Computed values

formula & space group & case & method & remark & volume per atom [Å3/atom] & experiment \\
\hline
GeTeH2 & #8 & - & rev-vdW-DF2 & - & 26 & - \\
Al4N3P & #8 & - & r2SCAN+D3(BJ)-ATM & - & 12 & - \\
In4NAs2P & #160 & - & PET-OMAD-S (machine-learned potential) & - & 24 & - \\
SbTe5 & #10 & +3% equibiaxial strain in (001) & HSE06 hybrid DFT & - & 33 & - \\
Fr2NbSeCl5 & I4mm & -1.5% uniaxial strain along [001] & r2SCAN meta-GGA & - & 33 & - \\
CdSe & R3m & - & r2SCAN meta-GGA & - & 29 & CdSe (P63mc): volume = 28.05 Å³/atom (diffraction) \\
RbHgP & #129 & - & optPBE-vdW & - & 29 & - \\
K2VCl3F & #71 & - & r2SCAN+D3(BJ)-ATM & not the ground state & 23 & - \\
tetragonal SrC2 & #139 & +1.2% equibiaxial strain in (110) & DFT (PBEsol) & - & 19 & unstrained SrC2 (I4/mmm): volume = 19.09 Å³/atom (diffraction) \\
ordered Al0.5In0.5GaS2Se & #1 & +1.6% [010] uniaxial strain & MACE-MPA-0 (machine-learned potential) & - & 25 & - \\
LaSbS2F2 & #31 & +2.25% equibiaxial strain in (001) & DFT-LDA & - & 18 & - \\
Mg6GaSn & #123 & - & rMS-RPBEl & - & 22 & - \\
Au5Si & #189 & - & r2SCAN meta-GGA & - & 17 & - \\
NaLi2BiBr6 & R-3 & +0.75% biaxial strain in the (0001) plane & PET-MAD-S 1.6+D3(BJ) (machine-learned potential) & - & 28 & - \\
MgZnGa & #194 & - & PET-OMat-S (machine-learned potential) & - & 18 & - \\
wurtzite BeO & - & +1% equibiaxial strain in (10-10) & MS-B86bl & - & 7 & unstrained BeO (P63mc): volume = 6.90 Å³/atom (diffraction) \\